According to DFT-r2SCAN, As1 Mg1 P1 Si1 (#24) has an atomic volume of 22 Å^3/atom.

According to PBEsol+D3(BJ), C1 Ge2 Pb1 Si2 (#156) has a near-Fermi-level density of states (DOS, window half-width ≈ 0.2 eV) of 0.057 states/eV per atom.

At the DFT-r2SCAN level, Heusler TiPd2Sn (#225) shows a near-Fermi-level density of states (DOS, window half-width ≈ 0.2 eV) of 0.579 states/eV per atom and an average vF of 3.711 10⁵ m/s.

At the SCAN level, As1 Au1 (#164) (remark: doubtful) shows an average vF of 8.412 10⁵ m/s.

At the DFT-r2SCAN level, In2 O3 S3 Si2 (#1) (+2% uniaxial strain along [001], other dimensions held) shows a lowest q = 0 optical phonon frequency ν_opt (minus sign if imaginary) of 61.29 cm⁻¹.

According to DFT-r2SCAN, H1 K1 O1 (#4) has a computed Eg of 4.6 eV.

According to DFT-r2SCAN, Al2 Ni3 Ti2 Zn1 (#115) has a computed Eg of 0.0 eV.

At the DFT-r2SCAN level, B19 TiPt (+1.5% uniaxial strain along [001]) shows a d_max from Ti to its first coordination shell of 3.010 Å and an avg. transverse strain εT of -0.390 %.

At the DFT-r2SCAN level, Na2 Rb1 Se4 Ta1 (#121) (at 8 GPa) shows a cell parameter a of 7.169 Å, a c lattice constant of 7.773 Å, a crystal density of 5.223 g/cm^3, a mean distance to the closest neighbouring atom of 2.564 Å, a distance from sodium to the closest atom in its first coordination shell of 2.678 Å and a d_max from Na to its first coordination shell of 2.678 Å.

According to DFT-r2SCAN, InGaAlP3 (P3m1) (+1.5% biaxial strain in the (0001) plane) has a perpendicular strain ε⊥ along the (0001) normal of -0.726 %.

According to vdW-DF, Mg1 Sn2 Y1 (#123) has an atomic volume of 26 Å^3/atom.

At the HSE06@PBE level, NaNO2 (Imm2) shows a computed Eg of 4.4 eV. Measurements on it find an optical gap of 3.14 eV (293.15 K, optical absorption edge).

According to AM05, C3 Hf1 V2 (#164) has an atomic volume of 10 Å^3/atom.

According to DFT-PBEsol, Cu2CdGeSeS3 (P1) has an atomic volume of 20 Å^3/atom.

At the DFT-r2SCAN level, Ag1 Ba1 Ga1 Sn2 (#119) shows a computed Eg of 0.0 eV.

According to DFT-PBEsol, KAg2 (Imma) (on the lattice of KIn2) has a lowest q = 0 optical phonon frequency ν_opt (minus sign if imaginary) of -38.60 cm⁻¹.

At the DFT-PBEsol level, AlB2-type ZrB2 (P6/mmm) (-1.6% uniaxial strain along [1-100]) shows a lowest q = 0 optical phonon frequency ν_opt (minus sign if imaginary) of 457.5 cm⁻¹.

At the DFT (LDA) level, I3 K2 Na1 (#139) shows a directional harmonic mean hole mass ⟨1/mh*⟩⁻¹ of 0.860 m₀, a G_VRH of 8.08 GPa, an E_Hill of 21.24 GPa, an elastic constant C11 of 29.32 GPa and an elastic constant C12 of 22.32 GPa.

According to PET-OMat-S (machine-learned potential), Ag3 Sc2 (#139) (at 5 GPa) (remark: without LO-TO splitting) has a highest optical phonon frequency at Γ of 228 cm⁻¹.

At the r2SCAN+D3(BJ) level, S3 Sn1 Ta1 Te1 (#156) (remark: without LO-TO splitting) shows a highest optical phonon frequency at Γ of 390 cm⁻¹.

According to r2SCAN+D3(BJ)-ATM, Cd3 Mg1 S3 Se1 (#160) has a relative permittivity εr (electronic contribution, averaged over directions) of 5.148 and a long-wavelength refractive index n∞ averaged over polarisation directions of 2.269.

According to PET-MAD-S 1.6 (machine-learned potential), Hg3SeTe2 (Pmm2) has an atomic volume of 34 Å^3/atom.

At the MS2 level, Li1 Pd1 Sn1 Y1 (#216) shows a heat of formation of -0.9 eV atom⁻¹.

At the DFT-PBEsol level, La1 Pd1 Si1 (#109) (+2.25% uniaxial strain along [110]) (remark: without LO-TO splitting) shows a highest optical phonon frequency at Γ of 321 cm⁻¹.